Calculated properties

We ran rev-vdW-DF2 on CdI2-type ferrous iodide and found that its density of states within about 0.2 eV of the Fermi level is 1.105 states/eV per atom, its mean Fermi velocity is 1.001 10⁵ m/s, its spin polarisation near the Fermi level is -96.82 % and its largest spin moment on one atom is 3.360 μB. Experimentally, FeI2 (P-3m1) has an ordered moment of 3.7 μB (for Fe).

When tetragonal FeO (ferrous oxide) (space group #131) is calculated with DFT-PBEsol (remark: not the ground state), the density of states within about 0.2 eV of the Fermi level is 0.980 states/eV per atom, the spin polarisation near the Fermi level is -69.56 % and the largest spin moment on one atom is 1.979 μB. In the lab, FeO (Fm-3m) shows an ordered moment of 4.03 μB (for Fe, for the composition Fe₀.₉₉O, at 8 K, by neutron diffraction, on a powder).

We ran DFT (LDA) on rhombohedral CdSnAs2 (cadmium tin arsenide) (space group #166) and found that its density of states within about 0.2 eV of the Fermi level is 0.565 states/eV per atom and its mean Fermi velocity is 7.632 10⁵ m/s.

We ran DFT (LDA) on the (100) surface plane of FeB-type hafnium monosilicide (space group #62) (17.0-Å-thick slab) and found that its density of states within about 0.2 eV of the Fermi level is 0.441 states/eV per atom.

When a thin film exposing the (100) face of palladium nickel indium antimonide (PdNiInSb) (~7 Å thick, indexed on the ordered crystal's axes, outermost In replaced by Au) is calculated with DFT-r2SCAN, the density of states within about 0.2 eV of the Fermi level is 0.594 states/eV per atom.

We ran DFT-PBE on the (100) surface plane of tetragonal tungsten ruthenium nitride (WRuN) (space group #129) (4.2-Å-thick slab) and found that its density of states within about 0.2 eV of the Fermi level is 0.704 states/eV per atom.

When a thin film exposing the (110) face of NiZn intermetallic (~8 Å thick, outermost Zn replaced by Pt) is calculated with DFT-PBE (remark: doubtful), the density of states within about 0.2 eV of the Fermi level is 1.185 states/eV per atom, the spin polarisation near the Fermi level is -35.15 % and the largest spin moment on one atom is 0.245 μB.

When a sheet of CuSnO2 (space group P4mm) (5 layers) is calculated with LDA+U (remark: doubtful), the density of states within about 0.2 eV of the Fermi level is 0.437 states/eV per atom.

When rhombohedral Sn2CGe (space group #160) is calculated with DFT-PBEsol, the density of states within about 0.2 eV of the Fermi level is 0.193 states/eV per atom and the mean Fermi velocity is 4.476 10⁵ m/s.

When the (010) surface plane of orthorhombic CoFe intermetallic (space group #65) (8.0-Å-thick slab) is calculated with DFT-PBEsol, the density of states within about 0.2 eV of the Fermi level is 0.942 states/eV per atom, the spin polarisation near the Fermi level is -64.58 % and the largest spin moment on one atom is 2.814 μB.

We ran DFT-r2SCAN on the (010) surface plane of orthorhombic TaPtAl2 intermetallic (space group #26) (5.7-Å-thick slab) and found that its density of states within about 0.2 eV of the Fermi level is 0.989 states/eV per atom.

When the (10-10) surface plane of hexagonal Laves phase VBe2 (11.3-Å-thick slab) is calculated with DFT-PBEsol, the density of states within about 0.2 eV of the Fermi level is 0.632 states/eV per atom.

We ran DFT-r2SCAN on tetragonal Hf2PtCu intermetallic (space group #123) and found that its density of states within about 0.2 eV of the Fermi level is 0.715 states/eV per atom.

We ran DFT-PBEsol on the (10-10) surface of MoB2 (space group P63/mmc) (5.0 Å film) and found that its density of states within about 0.2 eV of the Fermi level is 0.468 states/eV per atom.

When the (110) surface plane of B1 lutetium monosulfide (7.5-Å-thick slab) is calculated with DFT-PBEsol (remark: doubtful), the density of states within about 0.2 eV of the Fermi level is 0.476 states/eV per atom.

We ran optB88-vdW on the (010) surface plane of orthorhombic vanadium tungsten silicide (VWSi4) (space group #65) (15.6-Å-thick slab) and found that its density of states within about 0.2 eV of the Fermi level is 0.518 states/eV per atom.